Computed values

When Hf2SSe3 in P3m1, no. 156 ((0001)-plane biaxial strain: -1%) is calculated with MACE-MPA-0+D3(BJ) (machine-learned potential), the strain-induced change in total energy is 2.063 meV/atom and the mean in-plane stress (negative in compression) is -1.446 GPa.

When Al2AsSb in P3m1, no. 156 is calculated with DFT-r2SCAN, the frequency of the lowest Γ-point optical mode (negative values denote imaginary frequencies) is 61.79 1/cm.

When La3FeAl2O9 in P-3m1, no. 164 is calculated with DFT-PBE (remark: doubtful), the density of states N(E) averaged over approximately EF ± 0.4 eV is 0.370 states/eV per atom and the spin polarization near the Fermi level is -30.27 %.

We ran DFT (LDA) on Ba2HfPbO6 in P4/mmm, no. 123 and found that its frequency of the lowest Γ-point optical mode (negative values denote imaginary frequencies) is 77.01 1/cm.

We ran PET-OMat-S (machine-learned potential) on RbMg4ScAs4 in P2/m, no. 10 ((001)-plane biaxial strain: +3%) and found that its cell volume per atom is 25.2 Å^3/atom.

We ran DFT-r2SCAN on Ta3TiSi8 in C222, no. 21 (uniaxial strain ∥ [010]: +2.4%) and found that its cell volume per atom is 14.5 Å^3/atom.

We ran PET-OMat-S (machine-learned potential) on Cd2GaTaBi4 in Pmm2 and found that its GH is 7.35 GPa, its VRH-averaged elastic modulus E is 20.51 GPa, its Poisson's ratio νH in the Hill approximation is 0.396, its polycrystalline longitudinal sound velocity is 2.397 km/s, its transverse elastic wave velocity in the polycrystal is 0.996 km/s and its Debye characteristic temperature from elastic data is 100.9 K.

When Ti2PtNiSi4 in Pm, no. 6 is calculated with WC (remark: doubtful: it includes the strain energy of another functional's geometry), the formation energy is -0.55 eV per atom.

We ran DFT-PBE on CsCl-type RuSi in Pm-3m and found that its ρ is 8.472 g/cm3, its average distance from each atom to its closest neighbor is 2.543 angstrom, its a is 2.936 angstrom and its avg. NN distance at the Si site (8 neighbors) is 2.543 angstrom. In experiments on it, the density is 8.5 g/cm³ (β, B2) and a = 2.9 Å (α, CsCl type).

When BST50 in Amm2, no. 38 (-4.5% strain along [001], no Poisson relaxation) is calculated with rigid-ion Morse (force field) (remark: doubtful), the strain-induced change in total energy is 27.60 meV/atom and the applied uniaxial stress (σ > 0 for tension) is -16.65 GPa.

We ran DFT-PBEsol on GeSi3O8 in C2, no. 5 and found that its cell volume per atom is 14.5 Å^3/atom.

We ran DFT-PBEsol on MoV4N5 in R-3m, no. 166 (at p = 8 GPa) and found that its a is 2.863 angstrom, its lattice constant c is 36.18 angstrom, its ρ is 7.170 g/cm3 and its average distance from each atom to its closest neighbor is 2.027 angstrom.

When MgTe3 in P-421m, no. 113 is calculated with HSE06@PBE, the theoretical smallest direct gap is 1.152 eV.

When α-nickel molybdate in C2/m, no. 12 is calculated with DFT-r2SCAN, the net magnetic moment μ is 0.33 μB per atom.

We ran DFT (LDA) on Al3PAs2 in C2221, no. 20 (remark: doubtful) and found that its CBM effective mass is 0.32 m_0.

When Pb3S2Se in P-3m1 (-1% biaxial strain in the (0001) plane) is calculated with PET-OMat-S (machine-learned potential), the strain-induced change in total energy is 1.135 meV/atom and the mean in-plane stress (negative in compression) is -0.642 GPa.

We ran DFT-PBEsol on ScBa2Cu3O7 in Pmmm and found that its ρ is 6.367 g/cm3, its average distance from each atom to its closest neighbor is 2.041 angstrom, its a is 3.721 angstrom, its b-axis length is 3.817 angstrom, its lattice constant c is 11.43 angstrom and its avg. NN distance at the Sc site (8 neighbors) is 2.287 angstrom.

We ran DFT-r2SCAN on SiGe5N8 in Pm, no. 6 ((010)-plane biaxial strain: +0.75%) and found that its strain-induced change in total energy is 1.870 meV/atom and its mean in-plane stress (negative in compression) is 3.557 GPa.

We ran LDA+SOC on zinc-blende SnGe (remark: doubtful) and found that its density of states N(E) averaged over approximately EF ± 0.2 eV is 0.056 states/eV per atom.

When CdZnAs4 in F222, no. 22 is calculated with DFT-PBE, the K0 is 41 GPa.

We ran SevenNet-l3i5 (machine-learned potential) on CdSn2CuO4 in P4mm (remark: doubtful: it includes the strain energy of another functional's geometry) and found that its formation energy is -0.88 eV per atom.

We ran DFT-PBE on orthorhombic gadolinium scandate (uniaxial strain ∥ [100]: +3%) and found that its cell volume per atom is 12.9 Å^3/atom. Experimentally, unstrained GdScO3 (Pnma) has a volume of 12.47 Å³/atom (diffraction).

When Ga6N5P in Cm (+4.5% uniaxial strain along [010]) is calculated with MACE-MPA-0 (machine-learned potential), the strain-induced change in total energy is 13.59 meV/atom and the applied uniaxial stress (σ > 0 for tension) is 7.200 GPa.

We ran DFT-r2SCAN on LiTaF3 in P63/mmc, no. 194 (uniaxial strain ∥ [1-100]: -2.4%) and found that its cell volume per atom is 17.1 Å^3/atom.